Calculated properties

Calculations on TaMo₂N₃ [P-3m1, #164] (-1.5% biaxial strain in the (10-10) plane) with DFT (PBEsol) yield a cell volume per atom of 9.9 A^3/atom.

Calculations on GeSi₂ [P3m1, #156] (+1% uniaxial strain along [0001]) with DFT (LDA) yield a cell volume per atom of 20.4 A^3/atom.

Calculations on AgCuSe [P4/nmm] (+0.5% uniaxial strain along [110]) with DFT (PBEsol) yield a cell volume per atom of 16.9 A^3/atom. In the lab, unstrained AgCuSe (Pmmn) shows a volume of 17.57 Å³/atom (diffraction).

With DFT (PBEsol), we obtain for ZrRuGe₂Si₂ [C2, #5] (-1% uniaxial strain along [010]) a cell volume per atom of 15.0 A^3/atom.

Calculations on PtHgIn [R3m, #160] with optB88-vdW yield a cell volume per atom of 23.1 A^3/atom.

Calculations on w-boron nitride [P6₃mc, #186] (-0.8% biaxial strain in the (10-10) plane) with non-SCC DFTB (tight binding) yield a cell volume per atom of 6.3 A^3/atom. When unstrained BN (F-43m) is measured, the volume is 5.91 Å³/atom (diffraction).

Calculations on Fe₁₂Pt₃Pd [I4/mmm, #139] (+1% uniaxial strain along [001]) with MACE-MPA-0 (machine-learned potential) yield a cell volume per atom of 13.1 A^3/atom.

Calculations on rock-salt zirconium nitride (at 6 GPa) with DFT (PBEsol) yield a cell volume per atom of 11.5 A^3/atom. When ZrN (Fm-3m) at ambient pressure is measured, the volume is 11.99 Å³/atom (diffraction).

Calculations on Fe₂Ru₃Ni₃ [Pmmm, #47] with PET-OMat-S (machine-learned potential) yield a cell volume per atom of 12.2 A^3/atom.

Calculations on 2H-gallium antimonide with PET-OMat-S (machine-learned potential) yield a cell volume per atom of 30.0 A^3/atom.

With PET-MAD-S 1.6 (machine-learned potential), we obtain for K2PtSi2 [P-3m1] a cell volume per atom of 37.7 A^3/atom.

Calculations on BiRuAl2O6 [R3] (at 5 GPa) with vdW-DF-cx yield a cell volume per atom of 10.3 A^3/atom.

Calculations on CdHg₄Se₅ [I-4m2, #119] with PET-MAD-S 1.6 (machine-learned potential) yield a cell volume per atom of 29.6 A^3/atom.

With DFT (LDA), we obtain for Ge₂Sc₂Te₅ [P-3m1, #164] (+2% uniaxial strain along [1-100]) a cell volume per atom of 27.4 A^3/atom.

With DFT (r2SCAN), we obtain for Zn₆STe₅ [P-4m2, #115] a cell volume per atom of 26.9 A^3/atom.

Calculations on GaB₅N₆ [P-62m, #189] (-2.4% biaxial strain in the (11-20) plane) with GFN1-xTB (tight binding) (remark: doubtful: it relaxed to a cell whose proportions differ from the given one's by over 8%) yield a cell volume per atom of 10.2 A^3/atom.